BW2 (I4/mcm, no. 140) by HSE06 hybrid DFT => volume per atom 12.2 Å3/atom; vs expt.: volume 12.26 Å³/atom (diffraction)